First-principles data

According to PBEsol, Y3Sc2InN6 in P2/m has a volume of 13.1 Å³/atom. At the r2SCAN+rVV10 level, Mg2PBr in R3m shows a volume of 26.8 Å³/atom. At the rigid-ion Morse (force field) level, GeSi2O6 in C222 (+1% [100] uniaxial strain) shows a volume of 14.9 Å³/atom. At the r²SCAN level, NiGeAs in F-43m shows a volume of 16.0 Å³/atom. At the EAM (force field) level, FeCoPd2 in Pmmm shows a volume of 13.2 Å³/atom. According to SevenNet-0 (machine-learned potential), GeC2O6 in C222 has a volume of 10.7 Å³/atom. At the PBEsol level, Y3AlN4 in I4/mmm (Immm order with 50% unlike pairs) shows a volume of 13.4 Å³/atom. At the PBE+D3(BJ) level, CdHg3Cl8 in P-42m shows a volume of 27.9 Å³/atom. According to PET-OMat-S+D3(BJ) (machine-learned potential), rhombohedral lanthanum aluminum oxide ((0001)-plane biaxial strain: +1%) has a volume of 11.0 Å³/atom. In experiments on unstrained LaAlO3 (R-3c), the volume is 11.05 Å³/atom (diffraction). According to MACE-MPA-0 (machine-learned potential), TiMoN2 in P-3m1 (25% unlike-species pairs, P-3m1 ordering) has a volume of 9.9 Å³/atom. At the LDA level, Al5P2As2Sb in Imm2 shows a volume of 22.6 Å³/atom. According to PBE+D3(BJ), wurtzite gallium(III) nitride in P6_3mc ((0001)-plane biaxial strain: -1.5%) has a volume of 11.4 Å³/atom. As measured, unstrained GaN (P63mc) has a volume of 11.52 Å³/atom (diffraction). At the PBEsol level, La3Sc3Tl2C2 in P-4m2 ((001)-plane biaxial strain: +3%) shows a volume of 23.7 Å³/atom. At the vdW-DF-C09 level, magnesium germanium nitride in R-3m ((0001)-plane biaxial strain: -2%) shows a volume of 9.4 Å³/atom. At the SevenNet-l3i5 (machine-learned potential) level, CaSrPb2O6 in P4/mmm shows a volume of 15.6 Å³/atom. At the r²SCAN level, aluminum antimonide in F-43m ((111)-plane biaxial strain: +4.5%) shows a volume of 31.4 Å³/atom. Measurements on unstrained AlSb (F-43m) find a volume of 28.86 Å³/atom (diffraction). According to CHGNet 0.3.0 (machine-learned potential), CdZnW2O8 in P2 (+2% [010] uniaxial strain) has a volume of 12.5 Å³/atom. At the PET-MAD-S 1.6 (machine-learned potential) level, HfTiBN in R3m (-0.5% biaxial strain in the (0001) plane) shows a volume of 11.6 Å³/atom. According to PBEsol, MgNiO2 in R-3m ((0001)-plane biaxial strain: +2.4%) has a volume of 9.3 Å³/atom. According to CHGNet 0.3.0 (machine-learned potential), IrCoAl2 in P4/mmm (+2.4% [001] uniaxial strain) has a volume of 12.8 Å³/atom. According to SCAN, Ca2ScTaO6 in Pmm2 has a volume of 13.1 Å³/atom. At the LDA level, Al2AsBi in R3m shows a volume of 26.6 Å³/atom. According to MACE-MPA-0 (machine-learned potential), In5AlAs6 in P-4m2 (pressurized to 6 GPa) has a volume of 26.1 Å³/atom. According to MACE-MPA-0 (machine-learned potential), HgZn3Te4 in Cm has a volume of 31.5 Å³/atom. At the MACE-MPA-0 (machine-learned potential) level, SnGe in Imm2 (+1% uniaxial strain along [010]) shows a volume of 29.2 Å³/atom. At the PBE+D3(BJ) level, TiReS2Se2 in Pm ((001)-plane biaxial strain: -2%) shows a volume of 18.4 Å³/atom. According to PET-OMat-S (machine-learned potential), LiCrSSe in R3m has a volume of 17.2 Å³/atom. According to PET-OMat-S (machine-learned potential), Zr4Sn2CN in P-3m1 has a volume of 17.8 Å³/atom. At the GFN1-xTB (tight binding) level, lead(II) selenide in Cmcm (remark: doubtful: it relaxed to a cell whose proportions differ from the given one's by over 8%) shows a volume of 25.9 Å³/atom. Experiment gives PbSe (Fm-3m) a volume of 28.45 Å³/atom (120 K, diffraction). According to PBE, VN in P63/mmc has a volume of 8.7 Å³/atom. As measured, VN (Fm-3m) has a volume of 8.82 Å³/atom (293 K, diffraction). According to PBE, Sr2RhO2S2 in I4/mmm has a volume of 18.1 Å³/atom. According to r²SCAN, KBiRu2O6 in Imm2 has a volume of 12.1 Å³/atom.